hafnium nitride Hf<sub>2</sub>N (P4<sub>2</sub>/mnm), at p = 16 GPa by SCAN → DOS near E<sub>F</sub> (about ±0.2 eV) 0.394 states/eV per atom
Mn$_{7}$YO$_{12}$ (Im$\bar{3}$) by r2SCAN → maximum spin magnetic moment on a single atom 3.950 μB
AlB2-type BaGa<sub>2</sub> by PET-OMat-S (machine-learned potential) → V/N 29.5 Å^3/atom
zirconium nickel telluride Zr<sub>6</sub>NiTe<sub>2</sub> (P-62m) by LDA → calculated band gap 0.00 eV
LaTiGe (P4/nmm) by r2SCAN → DOS near E<sub>F</sub> (about ±0.2 eV) 0.824 states/eV per atom, near-E<sub>F</sub> spin polarization -22.64 %, maximum spin magnetic moment on a single atom 0.797 μB
ordered Sr<sub>0.5</sub>Ca<sub>0.5</sub>O (R-3m), at p = 6 GPa by r2SCAN → lowest optical-branch frequency at the BZ center (negative for an imaginary mode) 155.7 cm-1
TiTaNbN3 (Imm2) by SevenNet-0 (machine-learned potential) (remark: without LO-TO splitting) → highest phonon wavenumber at q = 0 (without LO–TO splitting) 455 cm-1
Mg4As2S (P4/mmm) by PBE → V/N 22.2 Å^3/atom
SnCdSi2O6 (C2/c) by LDA → average electron effective mass 1.69 m_e
2H-WSe<sub>2</sub>, (0001) biaxial strain, ε = -1.5% by PBE+D3(BJ) → V/N 19.4 Å^3/atom [experimental value: unstrained WSe2 (P63/mmc): volume = 20.26 Å³/atom (diffraction)]
calcium chloride CaCl<sub>2</sub>, sheet, biaxial strain ε<sub>∥</sub> = +2.4% by r2SCAN → VBM depth below vacuum 8.44 eV
ordered Mg<sub>0.5</sub>Zn<sub>0.5</sub>O (P-6m2), +1.6% strain along the [0001] axis, no transverse cell relaxation by revPBE+D3(BJ) → strain energy 2.195 meV per atom, uniaxial tensile stress (negative in compression) 3.895 GPa
manganese iron cobalt germanide MnFe<sub>2</sub>CoGe<sub>2</sub> (P3m1) by PBEsol → DOS near E<sub>F</sub> (about ±0.2 eV) 0.630 states/eV per atom, near-E<sub>F</sub> spin polarization 72.24 %, maximum spin magnetic moment on a single atom 2.680 μB
LiAlI4 (P-4m2) by PBE+D3(BJ) → V/N 33.2 Å^3/atom
WHfSSe3 (P3m1) by r2SCAN → DOS near E<sub>F</sub> (about ±0.2 eV) 0.121 states/eV per atom
CdB<sub>4</sub>Si (Pmmm) by PET-MAD-S 1.6 (machine-learned potential) → ΔE<sub>f</sub> 0.59 eV/atom
Sr2AlBiO6 (Fm-3m), at 9 GPa by r2SCAN → average electron effective mass 0.25 m_e
titanium oxide TiO<sub>2</sub> (Pca2<sub>1</sub>), lattice parameters set to HfO<sub>2</sub> values by PBEsol → lowest optical-branch frequency at the BZ center (negative for an imaginary mode) -34.36 cm-1, average electronic part of the relative permittivity 7.855, zero-frequency electronic refractive index (directional average) 2.803 [experimental value: unstrained TiO2 (anatase, I41/amd): refractive index = 2.55 (in air); unstrained TiO2 (rutile, P42/mnm): electronic permittivity = 7.37 (weighted mean over directions)]
In2GeSnO7 (Cm) by PBEsol → V/N 13.8 Å^3/atom
ZnSiPAs (P3m1) by PBEsol+D3(BJ) → ΔE<sub>f</sub> -0.11 eV/atom
Rb2PdC2 (P-3m1), on the lattice of K2PdC2 by LDA → calculated minimum direct energy gap 1.664 eV
ordered Hf<sub>0.75</sub>Zr<sub>0.25</sub>O<sub>2</sub> (P-42m), (001) biaxial strain, ε = -1.2% by PET-MAD-S 1.6+D3(BJ) (machine-learned potential) → lowest optical-branch frequency at the BZ center (negative for an imaginary mode) 79.23 cm-1
tantalum niobium nitride Ta<sub>2</sub>NbN<sub>3</sub> (Cm), (001) biaxial strain, ε = +1% by SevenNet-0 (machine-learned potential) → V/N 11.1 Å^3/atom
Mn6GaSn (P-6m2), +1.6% uniaxial strain along [0001] by MACE-MPA-0 (machine-learned potential) → V/N 13.5 Å^3/atom
In<sub>3</sub>Ga<sub>2</sub>Sb<sub>4</sub>As (Imm2) by PBE (remark: doubtful: it includes the strain energy of another functional's geometry) → ΔE<sub>f</sub> -0.11 eV/atom
niobium cobalt germanide NbCo<sub>6</sub>Ge<sub>6</sub> (P6/mmm) by PW91 → DOS near E<sub>F</sub> (about ±0.4 eV) 0.740 states/eV per atom
Hg<sub>7</sub>S<sub>5</sub>Se<sub>2</sub> (R3m) by PBEsol → ΔE<sub>f</sub> -0.18 eV/atom
Ba<sub>2</sub>AsVO<sub>6</sub> (P4/mmm), lattice parameters set to Ba<sub>2</sub>SbVO<sub>6</sub> values by r2SCAN → DOS near E<sub>F</sub> (about ±0.2 eV) 0.173 states/eV per atom, near-E<sub>F</sub> spin polarization 54.51 %, maximum spin magnetic moment on a single atom 0.430 μB
ordered Mg<sub>0.5</sub>Cd<sub>0.5</sub>Br<sub>2</sub>, sheet by r2SCAN → VBM depth below vacuum 7.56 eV
InGaS2, sheet, +1.5% biaxial strain in its plane by HSE06@PBE → calculated band gap 2.64 eV
magnesium aluminum gallium oxide Mg<sub>3</sub>AlGaO<sub>6</sub> (R3m) by PBEsol (remark: doubtful) → reciprocal of the direction-averaged inverse hole effective mass 3.760 m_e
WMo2SnTe8, sheet, +1.5% uniaxial strain in its plane, at right angles to a shortest lattice vector by PBE+D3(BJ) → transverse in-plane strain ε<sub>trans</sub> -0.344 %